Within DFT (PBEsol), a sheet of TiSnSe4 (+0.8% biaxial strain in its plane) is found to have a mean NN distance of 2.588 Å, a geometric thickness (center to center of the outermost atoms) of 3.125 Å, a shortest Sn–X distance (X in the first shell) of 2.693 Å and a longest Sn bond length in the first coordination shell of 2.744 Å. Within r2SCAN meta-GGA, ZrVN2 (R-3m) is found to have a crystal density of 6.811 g/cm3, a mean NN distance of 2.159 Å, an a of 3.120 Å, a c of 14.77 Å and an average nearest-neighbor distance at the 6-coordinate V site of 2.136 Å. Sc2GaBi3 (P-6m2) (on the lattice of Sc2AlBi3) was studied in DFT (PBEsol), where its N(E) within ~0.2 eV of E_F equals 0.671 states/eV per atom. HfSSe (P3m1) was studied in PBE+D3(BJ), where its a equals 3.660 Å, its c equals 5.913 Å, its crystal density equals 7.009 g/cm3, its mean NN distance equals 2.583 Å, its shortest S–X distance (X in the first shell) equals 2.540 Å and its longest S bond length in the first coordination shell equals 2.540 Å. Within DFT (PBEsol), HfSiO4 (P2) is found to have a calculated smallest direct gap of 4.663 eV. Within WC, an ultrathin sheet of TaMoS4 (under an in-plane biaxial strain of -1.6%) is found to have a vacuum work function of 6.0 eV. Cs2LiMnF6 (Fm-3m) was studied in PET-OMat-S (machine-learned potential), where its wavenumber of the lowest-lying optical phonon at the Brillouin zone centre (negative if imaginary) equals -556.7 cm⁻¹. Within DFT (PBEsol), YSc2N3 (P4/mmm) (-1.5% (100) biaxial strain) is found to have an average volume per atom of 12 Å3/atom. Within r2SCAN meta-GGA, K2NaAlF6 (Fm-3m) (+2% equibiaxial strain in (111), other strain components zero) is found to have a static relative permittivity of 7. GaAl2 (P-3m1) was studied in DFT (PBE) (remark: without LO-TO splitting), where its highest Γ-point phonon frequency equals 258 cm⁻¹. Cu3TaTe4 (P-43m) was studied in DFT (PBE), where its static relative permittivity equals 9. Within DFT (PBEsol), MgSiP2O8 (Amm2) is found to have an average volume per atom of 10 Å3/atom. Within r2SCANh, KLiS (P63/mmc) is found to have a calculated energy band gap of 4.1 eV. Within DFT (PBEsol), Si2GeSn (P3m1) (uniaxially strained by +1.5% along [0001]) is found to have a calculated energy band gap of 0.0 eV. CsRbH2 (P4/mmm) was studied in DFT (PBE), where its compression modulus equals 10 GPa. Within GFN1-xTB (tight binding), zinc-blende GaAs (F-43m) (-3% biaxial strain in the (001) plane) is found to have an average volume per atom of 23 Å3/atom. In experiments on unstrained GaAs (F-43m), the volume is 22.59 Å³/atom (diffraction). Within GFN1-xTB (tight binding), Ga5AlP6 (Cm) (+1% (001) biaxial strain) is found to have an average volume per atom of 23 Å3/atom. Within DFT (PBEsol), CsBe2BO3F2 (R32) (remark: without LO-TO splitting) is found to have a highest Γ-point phonon frequency of 1283 cm⁻¹. Within r2SCAN meta-GGA, A15 V3Si (+1% (111) biaxial strain) is found to have an average volume per atom of 13 Å3/atom. In experiments on unstrained V3Si (Pm-3n), the volume is 13.15 Å³/atom (diffraction). Within GLLB-SC, BeCd3S2Se2 (P3m1) (+1% biaxial strain in the (11-20) plane, other dimensions held) is found to have a m_h* (harmonic average over directions) of 0.482 mₑ. ZrMo2O8 (P-3m1) (-1.5% (0001) biaxial strain) was studied in PBE+D3(BJ), where its strain energy equals 2.269 meV per atom and its direction-averaged in-plane stress σ_ip (positive for tension) equals -1.614 GPa. Pb3Hf2O7 (I4/mmm) was studied in HSE03, where its calculated smallest direct gap equals 2.864 eV. Within PBE+U, NiSO4 (Cmcm) is found to have a net spin moment of 0.0 μB per atom. Within DFT (PBEsol), Ti5Nb (Pmm2) (-2% (001) biaxial strain) is found to have an average volume per atom of 16 Å3/atom.